Relaxed structures from a DFT study of Mn on Al's site in AlP (F-43m)

They can include metastable forms and reference structures, such as a clean host or a free molecule. Learned potentials proposed many of the starting structures, and made any amorphous part.

A periodic cell (Al26MnP27, charge +1, net moment 3 μB), relaxed in HSE06:
54
Lattice="-8.2175 0 8.2175 0 8.2175 8.2175 -8.2175 8.2175 0" pbc="T T T"
Al -5.45 5.476 0.035
Al -5.483 2.754 2.733
Al -2.732 5.455 2.735
Al -8.231 10.948 2.748
Al -2.755 0.061 2.754
Al -8.186 5.475 2.772
Al -5.441 8.194 2.777
P -4.107 4.104 4.11
P -6.838 6.85 4.133
P -9.583 9.592 4.129
Al -5.465 0.063 5.461
Al -2.732 2.755 5.485
Al -10.947 5.486 5.488
Al -5.482 5.455 5.486
Al -0.035 5.482 5.454
Al -8.213 8.213 5.494
Al -2.765 8.21 5.45
Al -5.483 10.956 5.486
P -4.128 6.855 6.836
P -6.859 4.09 6.852
P -9.581 6.848 6.855
P -12.306 9.592 6.851
P -6.85 9.595 6.852
P -9.58 12.342 6.854
Mn -8.219 0.025 8.218
Al -5.473 2.729 8.2
Al -8.217 5.467 8.218
Al -2.761 5.484 8.18
Al -10.942 8.214 8.222
Al -5.489 8.214 8.216
Al -2.744 10.945 8.216
Al -8.215 10.96 8.219
P -9.581 4.09 9.578
P -12.304 6.85 9.597
P -6.856 6.849 9.579
P -15.016 9.559 9.64
P -9.584 9.596 9.584
P -4.125 9.595 9.581
P -12.329 12.33 9.594
P -6.854 12.342 9.584
P -9.612 15.044 9.628
Al -5.489 5.49 10.945
Al -8.22 8.215 10.944
Al -10.95 10.955 10.953
P -9.597 6.853 12.306
P -12.327 9.607 12.327
P -6.854 9.597 12.307
P -15.058 12.332 12.324
P -9.595 12.332 12.327
P -12.328 15.065 12.326
Al -8.222 10.946 13.688
P -9.627 9.567 15.021
P -15.027 15.045 15.038
P -12.325 12.332 15.058

A periodic cell (Al26MnP27, net moment 4 μB), relaxed in HSE06:
54
Lattice="-8.2175 0 8.2175 0 8.2175 8.2175 -8.2175 8.2175 0" pbc="T T T"
Al -5.461 5.458 0.022
Mn -8.211 8.213 0.006
Al -2.713 0.028 2.717
Al -8.194 5.455 2.762
P -4.11 4.108 4.107
P -6.835 6.855 4.108
P -9.577 9.596 4.106
Al -5.504 0.026 5.5
Al -8.234 2.75 5.487
Al -2.745 2.731 5.475
Al -10.954 5.485 5.483
Al -5.479 5.478 5.482
Al -0.024 5.455 5.454
Al -8.211 8.215 5.475
P -9.588 6.861 6.848
P -4.104 6.856 6.836
P -6.84 9.589 6.842
P -9.588 12.31 6.845
P -6.851 4.115 6.85
P -12.334 9.595 6.857
Al -10.943 2.747 8.201
Al -5.488 2.751 8.232
Al -8.217 5.485 8.218
Al -2.756 5.457 8.194
Al -10.965 8.215 8.223
Al -5.47 8.216 8.213
Al -8.217 10.941 8.219
P -9.584 4.116 9.584
P -12.332 6.855 9.599
P -6.846 6.86 9.587
P -15.048 9.619 9.612
P -9.595 9.588 9.592
P -4.101 9.596 9.576
P -12.328 12.334 9.594
P -6.846 12.311 9.589
P -9.588 14.984 9.594
Al -8.203 2.753 10.952
Al -10.956 5.478 10.954
Al -5.478 5.488 10.956
Al -13.7 8.246 10.955
Al -8.223 8.216 10.961
Al -5.474 10.947 10.96
Al -10.962 10.958 10.965
P -9.6 6.856 12.327
P -12.325 9.588 12.327
P -6.859 9.595 12.33
P -15.057 12.334 12.324
P -9.593 12.334 12.33
P -12.324 15.086 12.328
Al -10.949 8.247 13.701
Al -13.687 10.958 13.691
P -9.599 9.612 15.046
P -12.323 12.333 15.062
P -15.067 14.984 15.058

A periodic cell (Al26MnP27, charge -1, net moment 5 μB), relaxed in HSE06:
54
Lattice="-8.2175 0 8.2175 0 8.2175 8.2175 -8.2175 8.2175 0" pbc="T T T"
P -4.11 4.118 4.108
P -6.848 6.853 4.101
P -9.59 9.594 4.102
Al -5.483 5.486 5.483
Al -8.219 8.219 5.471
Al -10.954 10.958 5.48
P -6.846 4.106 6.847
P -9.589 6.851 6.847
P -4.102 6.852 6.847
P -12.333 9.594 6.845
P -6.847 9.591 6.847
P -9.589 12.339 6.847
Al -8.217 5.471 8.218
Al -10.964 8.219 8.217
Al -5.47 8.218 8.22
Al -13.703 10.95 8.241
Al -8.217 10.966 8.217
Al -10.954 13.701 8.241
Mn -8.215 16.417 8.221
P -9.588 4.107 9.588
P -6.846 6.85 9.589
P -12.333 6.852 9.587
P -15.036 9.623 9.617
P -9.587 9.592 9.588
P -4.102 9.594 9.59
P -12.327 12.325 9.583
P -6.847 12.339 9.588
P -9.627 15.031 9.626
Al -13.704 8.244 10.948
Al -16.412 10.95 10.949
Al -10.951 5.486 10.952
Al -8.215 8.219 10.966
Al -10.963 10.957 10.966
Al -5.481 10.957 10.954
Al -13.691 13.687 10.961
Al -8.241 13.701 10.955
Al -10.954 16.414 10.955
P -9.587 6.852 12.334
P -12.326 9.58 12.328
P -6.845 9.594 12.334
P -15.07 12.325 12.325
P -9.581 12.324 12.329
P -12.325 15.068 12.327
Al -10.946 8.244 13.707
Al -8.24 10.949 13.706
Al -13.687 10.959 13.69
Al -16.411 13.7 13.699
Al -10.959 13.685 13.693
Al -13.697 16.414 13.699
P -9.613 9.62 15.039
P -15.026 15.031 15.026
P -12.323 12.325 15.072
Al -10.946 10.948 16.413
Al -13.698 13.7 16.411

A periodic cell (Al26MnP27, charge +4), relaxed in HSE06 with forces of up to 0.11 eV/Å left:
54
Lattice="-8.2175 0 8.2175 0 8.2175 8.2175 -8.2175 8.2175 0" pbc="T T T"
Al -5.472 5.476 0.034
Al -2.737 2.756 0.059
Al -0.053 2.755 2.744
Al -5.486 8.219 2.733
Al -2.76 0.054 2.761
Al -5.475 2.764 2.751
Al -8.184 5.475 2.754
P -4.108 4.12 4.112
P -6.854 6.847 4.112
P -9.596 9.587 4.119
Al -5.46 0.025 5.463
Al -8.162 2.743 5.474
Al -2.75 2.759 5.48
Al -10.952 5.478 5.475
Al -5.477 5.504 5.475
Al -0.033 5.473 5.474
Al -8.231 8.25 5.482
P -6.846 4.113 6.842
P -9.586 6.82 6.839
P -4.116 6.852 6.848
P -12.315 9.576 6.837
P -9.588 12.314 6.849
P -6.854 9.567 6.853
Al -5.474 2.743 8.16
Al -8.207 5.503 8.211
Al -2.76 5.47 8.173
Al -10.953 8.232 8.202
Al -5.481 8.251 8.23
Al -8.223 10.977 8.223
Mn -8.218 16.401 8.229
P -15.18 9.51 9.487
P -9.523 15.147 9.51
P -9.584 4.132 9.59
P -12.331 6.847 9.588
P -6.837 6.824 9.586
P -9.579 9.549 9.579
P -4.121 9.588 9.597
P -12.325 12.298 9.583
P -6.852 12.313 9.591
Al -10.946 10.96 10.946
Al -10.955 5.505 10.959
Al -8.199 8.233 10.953
Al -13.693 13.693 10.954
P -9.582 6.85 12.33
P -12.326 9.577 12.33
P -6.836 9.578 12.317
P -15.064 12.311 12.323
P -9.585 12.295 12.327
P -12.315 15.04 12.314
Al -10.945 8.215 13.703
Al -13.7 10.972 13.699
P -12.321 12.304 15.068
P -15.13 15.144 15.132
P -9.485 9.493 15.198

A periodic cell (Al26MnP27, charge -2, net moment 4 μB), relaxed in HSE06:
54
Lattice="-8.2175 0 8.2175 0 8.2175 8.2175 -8.2175 8.2175 0" pbc="T T T"
P -4.11 4.109 4.108
P -6.849 6.851 4.097
P -9.587 9.592 4.104
Al -5.485 5.485 5.48
Al -8.213 8.214 5.473
Al -10.947 10.949 5.486
P -6.844 4.115 6.842
P -4.098 6.85 6.848
P -12.333 9.591 6.848
P -6.842 9.595 6.84
P -9.587 6.856 6.851
P -9.585 12.334 6.852
Mn -8.214 0.006 8.22
Al -8.216 5.471 8.219
Al -10.959 8.214 8.223
Al -5.475 8.214 8.213
Al -13.709 10.954 8.239
Al -8.217 10.951 8.218
Al -10.943 13.694 8.242
P -9.591 4.115 9.593
P -12.337 6.85 9.587
P -6.847 6.857 9.586
P -15.031 9.632 9.622
P -9.592 9.595 9.595
P -4.102 9.591 9.587
P -12.33 12.329 9.584
P -6.85 12.334 9.582
P -9.613 15.03 9.616
Al -13.709 8.238 10.948
Al -5.489 10.948 10.949
Al -16.413 10.953 10.949
Al -8.239 13.694 10.947
Al -10.941 16.409 10.947
Al -10.95 5.485 10.955
Al -8.221 8.214 10.963
Al -10.957 10.961 10.968
Al -13.697 13.689 10.956
P -9.585 6.851 12.338
P -12.326 9.583 12.327
P -6.848 9.591 12.332
P -15.068 12.333 12.318
P -9.582 12.334 12.335
P -12.325 15.075 12.327
Al -10.941 8.238 13.707
Al -13.692 10.961 13.688
Al -8.239 10.951 13.706
Al -16.412 13.693 13.705
Al -10.954 13.688 13.698
Al -13.71 16.409 13.707
P -9.618 9.628 15.033
P -15.04 15.029 15.036
P -12.321 12.329 15.072
Al -10.941 10.952 16.414
Al -13.71 13.695 16.412

A periodic cell (Al26MnP27, charge +4, net moment 2 μB), relaxed in HSE06:
54
Lattice="-8.2175 0 8.2175 0 8.2175 8.2175 -8.2175 8.2175 0" pbc="T T T"
Al -5.447 5.454 0.037
Al -2.745 2.755 0.067
Al -5.476 2.763 2.744
Al -0.059 2.756 2.749
Al -2.769 0.044 2.767
Al -8.186 5.455 2.766
P -4.108 4.123 4.109
P -6.854 6.851 4.098
P -9.599 9.585 4.117
Al -5.447 0.044 5.451
Al -8.157 2.754 5.472
Al -2.74 2.759 5.475
Al -10.947 5.471 5.485
Al -5.476 5.519 5.473
Al -0.037 5.454 5.452
Al -8.231 8.238 5.48
Al -5.487 10.961 5.486
P -6.839 4.129 6.838
P -9.591 6.825 6.845
P -4.104 6.855 6.849
P -12.313 9.586 6.835
P -9.587 12.32 6.847
P -6.857 9.562 6.855
Al -5.467 2.756 8.153
Al -8.215 5.5 8.219
Al -2.77 5.454 8.174
Al -10.953 8.239 8.205
Al -5.482 8.239 8.231
Al -8.218 10.98 8.217
Mn -8.21 16.383 8.225
P -9.594 4.13 9.598
P -6.843 6.828 9.591
P -12.332 6.85 9.584
P -15.073 9.613 9.575
P -9.579 9.562 9.58
P -4.123 9.587 9.6
P -12.332 12.299 9.59
P -6.849 12.32 9.588
P -9.623 15.036 9.615
Al -10.958 5.519 10.963
Al -5.487 5.47 10.95
Al -13.689 8.229 10.962
Al -8.203 8.239 10.955
Al -10.947 10.96 10.951
P -9.581 6.855 12.335
P -12.325 9.582 12.329
P -6.835 9.586 12.317
P -15.064 12.3 12.321
P -9.588 12.294 12.336
P -12.326 15.03 12.326
Al -10.959 8.228 13.694
P -15.032 15.037 15.035
P -9.572 9.604 15.085
P -12.316 12.293 15.065

A periodic cell (Al26MnP27, charge +2, net moment 2 μB), relaxed in DD-RSH-CAM:
54
Lattice="-8.2175 0 8.2175 0 8.2175 8.2175 -8.2175 8.2175 0" pbc="T T T"
Al -5.442 5.449 0.046
Al -2.754 2.756 0.059
Al -5.476 2.752 2.743
Al -2.746 5.486 2.746
Al -2.767 0.053 2.766
Al -0.058 2.759 2.757
Al -8.178 5.443 2.778
Al -5.454 8.197 2.769
P -4.106 4.116 4.108
P -6.852 6.857 4.115
P -9.59 9.59 4.124
Al -0.044 5.451 5.44
Al -5.45 0.052 5.451
Al -2.742 2.749 5.477
Al -8.153 2.757 5.463
Al -10.933 5.484 5.502
Al -5.471 5.483 5.468
Al -8.215 8.22 5.489
Al -2.768 8.2 5.452
Al -5.488 10.932 5.488
P -6.845 4.135 6.847
P -4.116 6.858 6.846
P -12.311 9.59 6.847
P -9.582 12.326 6.847
P -9.578 6.859 6.854
P -6.856 9.589 6.857
Al -5.462 2.76 8.159
Al -8.218 5.489 8.22
Al -2.771 5.451 8.169
Al -10.946 8.216 8.219
Al -5.485 8.22 8.214
Al -8.22 10.951 8.22
Mn -8.212 16.404 8.222
P -9.591 4.13 9.591
P -12.321 6.862 9.589
P -6.852 6.86 9.577
P -9.581 9.584 9.581
P -4.125 9.592 9.591
P -12.333 12.319 9.606
P -6.851 12.325 9.585
P -14.999 9.661 9.654
P -9.665 14.987 9.671
Al -5.501 5.488 10.937
Al -8.218 8.215 10.945
Al -10.943 10.937 10.948
P -9.59 6.862 12.32
P -12.325 9.603 12.323
P -6.845 9.587 12.31
P -15.048 12.313 12.317
P -9.602 12.309 12.344
P -12.324 15.037 12.328
P -9.649 9.657 15
P -12.317 12.313 15.049
P -14.985 14.987 14.983

A periodic cell (Al26MnP27, charge +1, net moment 3 μB), relaxed in DD-RSH-CAM:
54
Lattice="-8.2175 0 8.2175 0 8.2175 8.2175 -8.2175 8.2175 0" pbc="T T T"
Al -5.443 5.465 0.035
Al -0.016 2.738 2.746
Al -5.483 2.75 2.733
Al -2.734 5.462 2.737
Al -2.758 0.062 2.755
Al -8.186 5.465 2.778
Al -5.444 8.2 2.774
P -4.107 4.104 4.11
P -6.841 6.853 4.128
P -9.582 9.594 4.126
Al -0.037 5.474 5.448
Al -5.464 0.064 5.459
Al -10.948 5.483 5.486
Al -5.48 5.463 5.483
Al -8.215 8.214 5.494
Al -10.949 10.968 5.485
Al -5.48 10.958 5.483
P -6.855 4.098 6.846
P -4.126 6.858 6.837
P -6.847 9.597 6.849
P -9.583 6.845 6.853
P -12.309 9.594 6.853
P -9.582 12.34 6.853
Mn -8.219 0.016 8.217
Al -5.474 2.736 8.197
Al -8.217 5.466 8.218
Al -2.768 5.476 8.177
Al -10.942 8.215 8.221
Al -5.489 8.215 8.217
Al -2.74 10.949 8.214
Al -8.215 10.959 8.219
P -9.586 4.098 9.581
P -6.854 6.847 9.581
P -12.307 6.853 9.595
P -9.586 9.599 9.586
P -4.123 9.598 9.579
P -12.331 12.328 9.591
P -6.853 12.34 9.584
P -14.986 9.61 9.67
P -9.657 14.99 9.673
Al -5.488 5.488 10.946
Al -8.219 8.216 10.944
Al -10.952 10.957 10.956
P -9.596 6.857 12.309
P -12.326 9.603 12.328
P -6.857 9.599 12.31
P -15.061 12.33 12.322
P -9.592 12.329 12.331
P -12.328 15.068 12.326
Al -10.976 8.217 13.675
Al -8.225 10.95 13.692
P -9.65 9.608 14.999
P -14.981 14.99 14.992
P -12.321 12.329 15.062

A periodic cell (Al26MnP27, net moment 4 μB), relaxed in DD-RSH-CAM:
54
Lattice="-8.2175 0 8.2175 0 8.2175 8.2175 -8.2175 8.2175 0" pbc="T T T"
Al -5.46 5.452 0.017
Al -2.73 0.039 2.733
Al -5.471 2.725 2.745
Al -8.2 5.452 2.761
P -4.108 4.108 4.109
P -6.847 6.854 4.105
P -9.568 9.599 4.101
Al -5.488 0.039 5.486
Al -8.238 2.749 5.494
Al -10.949 5.482 5.486
Al -5.476 5.486 5.476
Al -0.016 5.454 5.46
Al -8.213 8.216 5.478
Al -10.963 10.94 5.473
P -6.844 4.121 6.844
P -4.103 6.853 6.845
P -6.843 9.594 6.845
P -9.595 12.31 6.84
P -9.585 6.856 6.852
P -12.336 9.598 6.866
Al -10.94 2.749 8.197
Al -5.494 2.751 8.24
Al -8.216 5.477 8.219
Al -2.754 5.456 8.2
Mn -16.431 8.221 8.22
Al -10.959 8.216 8.222
Al -5.474 8.215 8.213
Al -8.218 10.95 8.217
P -9.591 4.12 9.591
P -12.333 6.854 9.587
P -6.849 6.857 9.585
P -15.016 9.627 9.641
P -9.591 9.594 9.59
P -4.101 9.598 9.57
P -12.33 12.332 9.586
P -6.842 12.31 9.594
P -9.638 14.968 9.644
Al -8.194 2.753 10.944
Al -10.961 5.486 10.957
Al -5.483 5.482 10.95
Al -13.69 8.239 10.964
Al -8.222 8.215 10.958
Al -10.96 10.962 10.963
P -9.589 6.852 12.329
P -12.324 9.593 12.329
P -6.865 9.599 12.331
P -15.065 12.333 12.322
P -9.586 12.33 12.334
P -12.326 15.073 12.327
Al -10.958 8.238 13.692
Al -13.69 10.963 13.692
P -9.634 9.626 15.016
P -15.013 14.968 15.012
P -12.319 12.331 15.066

A periodic cell (Al26MnP27, charge -1, net moment 5 μB), relaxed in DD-RSH-CAM:
54
Lattice="-8.2175 0 8.2175 0 8.2175 8.2175 -8.2175 8.2175 0" pbc="T T T"
P -4.11 4.118 4.108
P -6.847 6.853 4.102
P -9.591 9.594 4.103
Al -5.483 5.485 5.483
Al -8.219 8.218 5.471
Al -10.954 10.958 5.48
P -6.846 4.107 6.847
P -9.588 6.852 6.848
P -4.103 6.852 6.847
P -12.332 9.595 6.844
P -6.848 9.59 6.848
P -9.589 12.338 6.846
Al -8.217 5.471 8.218
Al -10.964 8.219 8.217
Al -5.47 8.218 8.22
Al -13.696 10.957 8.239
Al -8.217 10.966 8.217
Al -10.961 13.693 8.241
Mn -8.215 16.418 8.221
P -9.589 4.108 9.589
P -12.332 6.851 9.587
P -6.847 6.85 9.588
P -15.014 9.646 9.639
P -9.586 9.591 9.587
P -4.103 9.594 9.591
P -12.327 12.325 9.588
P -6.846 12.339 9.589
P -9.649 15.009 9.649
Al -10.952 5.485 10.953
Al -13.697 8.243 10.955
Al -8.215 8.219 10.966
Al -16.413 10.957 10.956
Al -10.962 10.956 10.964
Al -5.481 10.957 10.955
Al -13.692 13.688 10.96
Al -8.241 13.694 10.962
Al -10.961 16.414 10.962
P -9.587 6.852 12.333
P -12.326 9.585 12.328
P -6.844 9.594 12.333
P -15.065 12.325 12.325
P -9.586 12.324 12.329
P -12.325 15.064 12.327
Al -10.953 8.242 13.7
Al -13.689 10.957 13.691
Al -8.239 10.956 13.699
Al -16.411 13.693 13.692
Al -10.958 13.687 13.694
Al -13.69 16.414 13.691
P -9.636 9.643 15.016
P -15.004 15.01 15.003
P -12.323 12.324 15.067
Al -10.954 10.955 16.414
Al -13.691 13.693 16.412

A periodic cell (Al26MnP27, charge +4), relaxed in DD-RSH-CAM with forces of up to 0.30 eV/Å left:
54
Lattice="-8.2175 0 8.2175 0 8.2175 8.2175 -8.2175 8.2175 0" pbc="T T T"
Al -5.463 5.475 0.038
Al -2.73 2.749 0.059
Al -5.473 2.766 2.747
Al -0.055 2.751 2.739
Al -2.769 0.064 2.768
Al -8.176 5.466 2.761
P -4.108 4.12 4.112
P -6.852 6.851 4.109
P -9.594 9.591 4.121
Al -5.452 0.043 5.454
Al -8.162 2.741 5.48
Al -2.746 2.759 5.478
Al -10.951 5.477 5.478
Al -5.476 5.506 5.474
Al -0.038 5.472 5.464
Al -8.234 8.246 5.481
Al -5.484 10.968 5.484
P -6.845 4.121 6.84
P -9.586 6.817 6.843
P -4.115 6.856 6.845
P -12.313 9.582 6.838
P -9.584 12.316 6.846
P -6.856 9.56 6.855
Al -5.477 2.745 8.155
Al -8.212 5.5 8.217
Al -2.766 5.463 8.162
Al -10.953 8.237 8.201
Al -5.482 8.246 8.233
Al -8.219 10.978 8.219
Mn -8.224 16.371 8.24
P -15.174 9.515 9.487
P -9.544 15.13 9.533
P -9.59 4.132 9.594
P -6.841 6.822 9.587
P -12.328 6.851 9.588
P -9.576 9.55 9.578
P -4.124 9.593 9.595
P -12.327 12.299 9.587
P -6.85 12.315 9.586
Al -13.704 8.224 10.948
Al -10.945 10.96 10.947
Al -10.958 5.508 10.961
Al -5.48 5.475 10.952
Al -8.197 8.238 10.955
P -9.584 6.854 12.327
P -12.324 9.578 12.33
P -6.837 9.585 12.314
P -15.061 12.307 12.322
P -9.588 12.294 12.329
P -12.319 15.034 12.318
Al -10.939 8.222 13.71
P -12.321 12.3 15.066
P -15.121 15.143 15.119
P -9.479 9.498 15.19

A periodic cell (Al26MnP27, charge -2, net moment 4 μB), relaxed in DD-RSH-CAM with forces of up to 0.11 eV/Å left:
54
Lattice="-8.2175 0 8.2175 0 8.2175 8.2175 -8.2175 8.2175 0" pbc="T T T"
P -4.11 4.109 4.108
P -6.846 6.853 4.098
P -9.587 9.592 4.106
Al -10.952 5.472 5.482
Al -5.484 5.482 5.479
Al -8.212 8.212 5.473
Al -10.947 10.95 5.484
P -6.845 4.117 6.843
P -4.1 6.851 6.846
P -12.33 9.592 6.848
P -6.844 9.594 6.842
P -9.586 6.858 6.851
P -9.585 12.333 6.852
Al -8.216 5.474 8.219
Mn -16.432 8.22 8.22
Al -10.959 8.213 8.224
Al -5.475 8.213 8.212
Al -13.698 10.962 8.236
Al -8.217 10.95 8.218
Al -10.955 13.686 8.239
P -9.59 4.117 9.592
P -12.335 6.85 9.59
P -6.847 6.859 9.585
P -9.59 9.594 9.593
P -4.105 9.591 9.587
P -15.008 9.657 9.644
P -12.328 12.328 9.591
P -6.85 12.334 9.582
P -9.641 15.007 9.643
Al -10.95 5.482 10.957
Al -13.699 8.238 10.957
Al -8.222 8.212 10.963
Al -5.488 10.949 10.951
Al -16.415 10.961 10.958
Al -10.956 10.956 10.966
Al -13.698 13.69 10.955
Al -8.236 13.686 10.958
Al -10.953 16.413 10.957
P -9.588 6.852 12.337
P -12.326 9.591 12.328
P -6.848 9.591 12.329
P -15.062 12.332 12.32
P -9.588 12.333 12.333
P -12.326 15.069 12.327
Al -10.951 8.237 13.697
Al -13.694 10.957 13.69
Al -8.237 10.959 13.696
Al -16.415 13.685 13.694
Al -13.698 16.413 13.696
P -9.641 9.653 15.011
P -15.012 15.007 15.009
P -12.323 12.329 15.065
Al -10.951 10.96 16.417
Al -13.698 13.687 16.414

A periodic cell (Al26MnP27, charge +4, net moment 2 μB), relaxed in DD-RSH-CAM:
54
Lattice="-8.2175 0 8.2175 0 8.2175 8.2175 -8.2175 8.2175 0" pbc="T T T"
Al -5.44 5.447 0.049
Al -2.758 2.762 0.073
Al -5.473 2.765 2.746
Al -2.776 0.045 2.775
Al -0.061 2.762 2.763
Al -8.174 5.448 2.772
P -4.108 4.119 4.11
P -6.852 6.854 4.109
P -9.6 9.584 4.124
Al -5.441 0.045 5.444
Al -0.048 5.45 5.447
Al -8.152 2.762 5.459
Al -2.743 2.761 5.473
Al -10.941 5.469 5.491
Al -5.476 5.516 5.474
Al -8.23 8.24 5.485
Al -5.488 10.952 5.487
P -6.842 4.128 6.842
P -9.589 6.829 6.845
P -4.113 6.858 6.849
P -12.307 9.583 6.834
P -9.586 12.31 6.849
P -6.856 9.565 6.854
Al -5.456 2.762 8.149
Al -2.775 5.449 8.165
Al -8.217 5.506 8.218
Al -10.947 8.239 8.205
Al -5.488 8.241 8.23
Al -8.218 10.969 8.217
Mn -8.212 16.395 8.223
P -9.589 4.127 9.596
P -6.845 6.83 9.589
P -12.322 6.855 9.585
P -9.58 9.565 9.581
P -4.129 9.582 9.602
P -15.009 9.674 9.64
P -12.33 12.304 9.596
P -6.85 12.308 9.586
P -9.681 14.976 9.676
Al -5.492 5.471 10.946
Al -8.204 8.24 10.949
Al -10.946 10.953 10.949
Al -10.958 5.515 10.961
Al -13.68 8.227 10.971
P -9.585 6.858 12.327
P -12.328 9.588 12.324
P -6.834 9.583 12.31
P -15.057 12.306 12.326
P -9.593 12.298 12.332
P -12.325 15.017 12.328
Al -10.974 8.232 13.68
P -9.64 9.67 15.016
P -14.972 14.976 14.976
P -12.318 12.296 15.058

A periodic cell (Al26MnP27, charge +2, atomic moments summing to 2.4 μB), relaxed in r2SCAN:
54
Lattice="-8.2175 0 8.2175 0 8.2175 8.2175 -8.2175 8.2175 0" pbc="T T T"
Al -5.455 5.46 0.048
Al -2.743 2.75 0.057
Al -5.473 2.756 2.739
Al -0.06 2.752 2.748
Al -2.749 5.485 2.744
Al -2.764 0.06 2.766
Al -8.173 5.46 2.77
Al -5.471 8.192 2.751
P -4.11 4.119 4.11
P -6.852 6.862 4.124
P -9.585 9.587 4.133
Al -0.049 5.461 5.449
Al -5.452 0.06 5.452
Al -8.16 2.748 5.471
Al -2.742 2.756 5.477
Al -10.941 5.476 5.492
Al -5.47 5.486 5.473
Al -8.217 8.216 5.503
Al -2.744 8.192 5.467
Al -5.483 10.948 5.483
P -6.848 4.131 6.849
P -4.117 6.864 6.849
P -6.845 9.592 6.846
P -9.59 6.849 6.852
P -12.304 9.587 6.851
P -9.577 12.319 6.855
Al -5.47 2.751 8.16
Al -8.215 5.498 8.217
Al -2.763 5.462 8.166
Al -10.939 8.218 8.222
Al -5.496 8.217 8.215
Al -8.215 10.94 8.218
Mn -8.213 16.38 8.223
P -15.119 9.557 9.538
P -9.586 4.136 9.585
P -6.846 6.85 9.587
P -12.32 6.862 9.584
P -9.587 9.594 9.588
P -4.129 9.587 9.584
P -12.328 12.316 9.596
P -6.858 12.321 9.582
P -9.58 15.088 9.585
Al -5.489 5.479 10.943
Al -8.216 8.22 10.935
Al -10.951 10.943 10.956
P -9.583 6.861 12.309
P -12.328 9.595 12.329
P -6.847 9.589 12.303
P -15.058 12.317 12.318
P -9.593 12.312 12.335
P -12.324 15.043 12.328
P -9.529 9.548 15.121
P -12.32 12.317 15.059
P -15.074 15.089 15.066
